C6Cl2N4S2 in P21/c, at 2 GPa
functional: r2SCAN+D3(BJ)-ATM
volume: 13.9 Å³/atom
expt.: C6Cl2N4S2 (P21/c) at ambient pressure: volume 15.53 Å³/atom (293 K, diffraction)